Calculated properties

antiperovskite Sr3PbO; r2SCAN+rVV10; average volume per atom 27.2 A^3/atom [observed: volume = 27.32 Å³/atom (diffraction)]
monoclinic Rb2GeS3 (C2/m, monoclinic); rev-vdW-DF2; average volume per atom 30.2 A^3/atom [observed: volume = 30.40 Å³/atom (296 K, diffraction)]
tetragonal ScIr5P (scandium iridium phosphide) (P4/mmm, tetragonal); DFT (r2SCAN); average volume per atom 14.8 A^3/atom
rhombohedral NaCa2ReO6 (sodium calcium rhenium oxide) (R-3, rhombohedral); DFT (r2SCAN); average volume per atom 12.8 A^3/atom
tetragonal SrBiI (strontium bismuth iodide) (P4/nmm, tetragonal); DFT-PBE; average volume per atom 36.5 A^3/atom
LiPdCu (Cmmm); DFT (r2SCAN); average volume per atom 12.8 A^3/atom
SiOSe (P21/c); r2SCAN+rVV10; average volume per atom 20.9 A^3/atom
tetragonal LiCuSb (lithium copper antimonide) (P4/nmm, tetragonal); DFT (r2SCAN); average volume per atom 18.0 A^3/atom
sodalite-type Li4Al3Si3O12Cl; DFT (r2SCAN); average volume per atom 13.0 A^3/atom
orthorhombic ruthenium monoarsenide (RuAs) (Pnma, orthorhombic); DFT (r2SCAN); average volume per atom 15.2 A^3/atom
Sr3Hg8Tl3Te2 (R-3m); r2SCAN+rVV10; average volume per atom 29.5 A^3/atom
tetragonal Ba3In2O5F2 (I4/mmm, tetragonal); hybrid DFT (HSE06); average volume per atom 16.7 A^3/atom